First-principles data

orthorhombic LiDyO2 [Pnma] by r²SCAN0, of the electrons alone, at long wavelengths => birefringence Δn 0.094, index of refraction (n) 1.804
olivine-type Ca2SiSe4 by HSE06, of the electrons alone, at long wavelengths => birefringence Δn 0.091, index of refraction (n) 2.123
orthorhombic Cs2Li3GaO4 [Ibam] by r²SCAN, of the electrons alone, at long wavelengths => birefringence Δn 0.032, index of refraction (n) 1.793
orthorhombic Sr2Al2O5 [Ima2] by HSE06, of the electrons alone, at long wavelengths => birefringence Δn 0.017, index of refraction (n) 1.785
monoclinic CuCdGaS3 [Cm] by HSE06, of the electrons alone, at long wavelengths => birefringence Δn 0.046, index of refraction (n) 2.446
trigonal AlGeSe3 [P-31m] by r²SCAN, of the electrons alone, at long wavelengths => birefringence Δn 0.808, index of refraction (n) 2.752
NdZn3P3 [P63/mmc] by HSE06, of the electrons alone, at long wavelengths => birefringence Δn 0.036, index of refraction (n) 3.376
tetragonal Zn2SiTe4 [I-4] by HSEsol, of the electrons alone, at long wavelengths => birefringence Δn 0.015, index of refraction (n) 2.916
reidite (ZrSiO4) by r²SCAN, of the electrons alone, at long wavelengths => birefringence Δn 0.011, index of refraction (n) 2.056 [expt.: ZrSiO4 (zircon): refractive index = 1.923 (at 589 nm, birefringent); ZrSiO4 (zircon, I41/amd): size of the birefringence = 0.055 (single crystal, visible)]
gamma-Na2ZrF6 by PBE0, of the electrons alone, at long wavelengths => birefringence Δn 0.014, index of refraction (n) 1.410
ZnGa3ON3 [P1] by r²SCAN, of the electrons alone, at long wavelengths => birefringence Δn 0.033, index of refraction (n) 2.276
tetragonal CdInAlSe4 [I-4] by r²SCANh, of the electrons alone, at long wavelengths => birefringence Δn 0.006, index of refraction (n) 2.388
tetragonal CsBa2Ta3O10 [P4/mmm] by r²SCANh, of the electrons alone, at long wavelengths => birefringence Δn 0.083, index of refraction (n) 1.973
tetragonal Sr3SiO5 [I4/mcm] by r²SCAN0, of the electrons alone, at long wavelengths => birefringence Δn 0.000, index of refraction (n) 1.746 [expt.: Sr3SiO5 (P4/ncc): refractive index = 1.785 (at 589 nm, least principal value)]
rhombohedral Cu3ScSe3 [R-3] by HSE06, of the electrons alone, at long wavelengths => birefringence Δn 0.210, index of refraction (n) 3.063
tetragonal NiAs2O4 [P42/mbc] by HSE06, on the structure from r²SCAN+U, of the electrons alone, at long wavelengths => birefringence Δn 0.133, index of refraction (n) 1.977
orthorhombic MgScO(BO3) [Pnma] by r²SCAN, of the electrons alone, at long wavelengths => birefringence Δn 0.033, index of refraction (n) 1.812
CdGeP2 chalcopyrite by HSEsol, of the electrons alone, at long wavelengths => birefringence Δn 0.012, index of refraction (n) 3.159 [expt.: size of the birefringence = 0.0551 (at 850 nm, optically positive, prism), refractive index = 3.15 (chalcopyrite, at 10600 nm)]
Sr3La4O9 [Cc] by HSE06, of the electrons alone, at long wavelengths => birefringence Δn 0.010, index of refraction (n) 1.988
orthorhombic La2TiO5 by HSE06, of the electrons alone, at long wavelengths => birefringence Δn 0.032, index of refraction (n) 1.984
weberite-type Na2Te2O7 by r²SCANh, of the electrons alone, at long wavelengths => birefringence Δn 0.057, index of refraction (n) 1.821
NaCeMo2O8 [I-4] by HSE06, on the structure from r²SCAN+U, of the electrons alone, at long wavelengths => birefringence Δn 0.014, index of refraction (n) 1.937
rutile SnO2 [P42/mnm] by r²SCANh, of the electrons alone, at long wavelengths => birefringence Δn 0.090, index of refraction (n) 1.973 [expt.: size of the birefringence = 0.096 (cassiterite (tetragonal)), refractive index = 2 (mean index)]
stannite-type CuZn2GaS4 by r²SCAN, of the electrons alone, at long wavelengths => birefringence Δn 0.027, index of refraction (n) 2.509
monoclinic La2Be2O5 [C2/c] by r²SCANh, of the electrons alone, at long wavelengths => birefringence Δn 0.075, index of refraction (n) 2.013
cubic spinel ZnIn2O4 by r²SCANh, of the electrons alone, at long wavelengths => birefringence Δn 0.000, index of refraction (n) 1.990
orthorhombic Ba4Lu6O13 [Iba2] by r²SCAN, of the electrons alone, at long wavelengths => birefringence Δn 0.027, index of refraction (n) 1.973
cubic MgMo2O4 [Fd-3m] by HSE06, on the structure from r²SCAN+U, of the electrons alone, at long wavelengths => birefringence Δn 0.018
orthorhombic Bi24Ta2O41 [P222] by r²SCAN, of the electrons alone, at long wavelengths => birefringence Δn 0.049, index of refraction (n) 2.351
orthorhombic HfSnO4 [Cmmm] by r²SCAN, of the electrons alone, at long wavelengths => birefringence Δn 0.131, index of refraction (n) 2.044
rhombohedral CaHfBr6 [R-3] by PBE0, of the electrons alone, at long wavelengths => birefringence Δn 0.022, index of refraction (n) 1.858
Al2Ge2O7 [C2/c] by r²SCAN0, of the electrons alone, at long wavelengths => birefringence Δn 0.019, index of refraction (n) 1.665